the (001) Ge1 Ru2 Si1 surface (space group P2₁, no. 4) (14.5 Å film) was studied in LAK (remark: doubtful: it includes the strain energy of another functional's geometry), where its E_surf equals 2.0 J m⁻².
Within DFT (PBE), O1-LiTiS₂ (remark: doubtful: it includes the strain energy of another functional's geometry) is found to have a ΔH_f of -1.4 eV/atom.
The neutral Ni vacancy (next to 3 Lu, 4 Sb and 1 Sc) in Lu1 Ni2 Sb2 Sc1 (space group R3m, no. 160) (24-atom cell, from the pure elements) was studied in DFT (r2SCAN), where its E_form equals 0.8 eV.
the (110) Al1 Ni1 surface (space group P2₁3, no. 198) (9.8 Å film) was studied in DFT (PBEsol), where its work function φ equals 4.4 eV. As measured, Al1 Ni1 (CsCl structure (B2), Pm-3m) has a work function of 4.81 eV ((110) face, photoemission low-energy cutoff).
Within DFT (PBE), Al5 As3 In1 P2 Sb1 (space group Cm, no. 8) (remark: doubtful) is found to have a direction-averaged hole mass m_h (harmonic mean) of 0.235 m_0.
The (010) surface of In3AsSb2 (space group Imm2) (6.8 Å film) was studied in DFT (PBE), where its VBM depth below vacuum equals 4.7 eV.
Neutral Sn on the Ti site in S3 Se1 Sn1 Ti1 (space group P3m1, no. 156) (24-atom cell) was studied in PBE+D3(BJ), where its average outward movement of the atoms coordinating the defect site equals 0.107 angstrom and its maximum host-atom displacement equals 0.177 angstrom.
Within DFT (PBEsol), the (0001) surface of beta-Si3N4 (space group P63/m) (4.4 Å film) is found to have a VBM depth below vacuum of 5.9 eV.
Within DFT (PBE), Al1 C1 N3 Ta3 (space group Pmm2, no. 25) is found to have a ΔH_f of -0.8 eV/atom.
Within r²SCAN+rVV10, W substituting for Cr in Rb3Cr2Cl9 (space group P63/mmc) (1 in 4) (remark: doubtful) is found to have a total spin magnetic moment of the cell of 6 μ_B.
Mo1 N3 W2 (space group P1, no. 1) was studied in hybrid DFT (HSE06), where its computed energy gap equals 0.0 eV.
the (110) Hf1 O4 Ti1 surface (space group Pmc2₁, no. 26) (10.7 Å film) was studied in DFT (PBEsol), where its electron affinity χ equals 4.2 eV.
Al substituting for Cd in As2 Cd1 (space group I4₁22, no. 98) (1 in 8) was studied in mBJ, where its computed largest gap near E_F equals 0.659 eV and its computed energy of the lowest unoccupied state relative to the highest occupied state equals 0.000 eV. Experimentally, undoped As2 Cd1 (tetragonal, I4122) has a band gap of 1.0 eV.
Ge11 Si3 Sn2 (space group Pm, no. 6) was studied in hybrid DFT (HSE06) (remark: doubtful: it includes the strain energy of another functional's geometry), where its mixing energy relative to Sn₅Ge₁₁ and Si₅Ge₁₁ in the Pm structure equals 30.33 meV atom⁻¹.
Within DFT (PBE), D03 AlV₃ is found to have a mean atomic volume of 14 A^3/atom.
A neutral K vacancy in K2TaNbO6 (space group Fm-3m) (40-atom cell) was studied in DFT (PBEsol) (remark: doubtful), where its total spin magnetic moment of the cell equals 0.133 μ_B and its maximum atom-resolved spin moment equals 0.006 μ_B.
Ge substituting for Sb in Cd1 K1 Sb1 (space group P4/nmm, no. 129) (1 in 8) was studied in vdW-DF-cx (remark: doubtful: it includes the strain energy of another functional's geometry), where its energy of substitution equals 0.9 eV.
HfZrTi2O8 (space group Pmm2) was studied in hybrid DFT (HSE06), where its computed largest gap near E_F equals 3.532 eV and its computed energy of the lowest unoccupied state relative to the highest occupied state equals 3.532 eV.
A sheet of B1 N1 (space group P6̄m2, no. 187) (2 layers) was studied in r²SCAN+rVV10, where its energy of cleavage equals 0.4 J m⁻².
Within DFT (PBEsol), the (010) orthorhombic FeB₄ surface (5.3 Å film) (remark: doubtful) is found to have an avg. NN distance r_NN of 1.730 angstrom, a film thickness t from the outermost nuclear positions of 4.645 angstrom and a shortest interatomic distance of 1.620 angstrom.
the (001) rocksalt NbC surface (space group Fm3̄m, no. 225) (11.2 Å film) was studied in DFT (PBE), where its E_surf equals 1.5 J m⁻². When NbC (Fm-3m) is measured, the mean surface energy is 2.35 J/m².
Neutral As on the Al site in Al1 As1 (32-atom cell) was studied in DFT (PBEsol), where its average outward movement of the atoms coordinating the defect site equals 0.132 angstrom and its maximum host-atom displacement equals 0.132 angstrom.
A (11-20) film of Ca1 Si2 (about 8 Å thick, with Ba for the outermost Ca) was studied in DFT (PBE), where its avg. NN distance r_NN equals 2.628 angstrom, its z_max − z_min of the atomic positions equals 6.863 angstrom and its distance from a substituent to the closest unsubstituted atom of the slab equals 3.317 angstrom.
Within DFT (PBE), the (0001) corundum-type In₂O₃ surface (4.8 Å film) (remark: doubtful: it includes the strain energy of another functional's geometry) is found to have an E_surf of 1.1 J m⁻².
Nb1 Ta1 (space group Cmmm, no. 65) was studied in DFT (PBEsol), where its ΔH_f equals 0.0 eV/atom.
Within DFT (PBEsol), the (101̄0) hexagonal InGaO₃ surface (space group P6₃/mmc, no. 194) (11.5 Å film) is found to have an E_surf of 1.0 J m⁻².
Within hybrid DFT (HSE06), neutral Si on the Ge site in Ge3 Mg8 Si1 (space group Pm3̄m, no. 221) (24-atom cell) is found to have a computed largest gap near E_F of 0.468 eV and a computed energy of the lowest unoccupied state relative to the highest occupied state of 0.468 eV.
K3 Na1 O6 Te2 (space group P3̄, no. 147) was studied in MS2 (remark: doubtful: it includes the strain energy of another functional's geometry), where its ΔH_f equals -1.6 eV/atom.
Te2 Ti1 (space group C2/m, no. 12) was studied in PBE+D3(BJ), where its DOS near E_F (about ±0.4 eV) equals 0.490 states/eV per atom, its orientationally averaged unscreened plasma frequency equals 3.466 eV and its product of resistivity and electron mean free path, averaged over directions equals 20.65 10⁻¹⁶ Ω m².
The (11-20) surface of MgZn4Te5 (space group R3m) (8.7 Å film) was studied in DFT (PBEsol), where its E_surf equals 0.3 J m⁻².
Within rev-vdW-DF2, a sheet of orthorhombic GeSe (1 layer) is found to have a VBM depth below vacuum of 4.7 eV. Measurements on GeSe (orthorhombic (GeS-type, Pnma)) find an ionisation energy of 5.47 eV (photoemission).
O3 Rb2 Sn2 (space group R3̄m, no. 166) was studied in DFT (LDA), where its ΔH_f equals -1.7 eV/atom.